Calculated properties

Q: What does SevenNet-0+D3(BJ) (machine-learned potential) give for antimony trisulfide in Pnma?
A: The mean atomic volume is 22.7 A^3/atom.
Experimentally, it has a volume of 24.25 Å³/atom (diffraction).

Q: What does r2SCAN+D3(BJ) give for CdI2-type magnesium iodide?
A: The mean atomic volume is 34.3 A^3/atom.
In experiments on it, the volume is 34.18 Å³/atom (150 K, diffraction).

Q: What does GGA-PBEsol give for Al₃RuCo₂ in P3̄m1?
A: The mean atomic volume is 11.9 A^3/atom.

Q: What does rev-vdW-DF2 give for ScGe₂SbSe₅ in P3m1?
A: The mean atomic volume is 24.1 A^3/atom.

Task: estimate the PET-OMat-S (machine-learned potential) result for WIn₂O₆ in P4₂/mnm.
Answer: mean atomic volume 12.9 A^3/atom

Q: What does GGA-PBEsol give for In₂Cd in C2/m?
A: The mean atomic volume is 24.2 A^3/atom.

Q: What does PET-OMAD-S+D3(BJ) (machine-learned potential) give for Al8AsPSb6 in Amm2?
A: The mean atomic volume is 26.2 A^3/atom.

Task: estimate the r²SCAN result for PdAg₂H₂ in I4/mmm.
Answer: mean atomic volume 11.6 A^3/atom

Task: estimate the GGA-PBE result for ordered Cs₀.₂₅K₀.₅Na₀.₂₅ in P4/mmm.
Answer: mean atomic volume 73.6 A^3/atom

Q: What does MACE-MPA-0 (machine-learned potential) give for silver tantalate in R3̄c?
A: The mean atomic volume is 12.5 A^3/atom.
In the lab, AgTaO3 (R3c) shows a volume of 12.10 Å³/atom (diffraction).

Task: estimate the GGA-PBEsol result for HfSnS₃ in Pnma.
Answer: mean atomic volume 22.9 A^3/atom
In experiments on it, the volume is 23.42 Å³/atom (diffraction).

Q: What does SevenNet-l3i5 (machine-learned potential) give for Hf2Zr2Ni7Ge6 in Fmmm?
A: The mean atomic volume is 14.2 A^3/atom.

Task: estimate the rev-vdW-DF2 result for α-lead(II) oxide in P4/nmm.
Answer: mean atomic volume 20.5 A^3/atom
Experimentally, it has a volume of 19.64 Å³/atom (diffraction).

Q: What does PBE+D3(BJ) give for ordered In₀.₅AlGa₀.₅Se₃ in Cm?
A: The mean atomic volume is 23.7 A^3/atom.

Q: What does PET-MAD-S 1.6 (machine-learned potential) give for ordered In₀.₅Ga₀.₅As₀.₅Sb₀.₅ in Cm?
A: The mean atomic volume is 28.7 A^3/atom.

Task: estimate the PBE+D3(BJ) result for ordered In₀.₅Ga₀.₅Se in Pm.
Answer: mean atomic volume 26.9 A^3/atom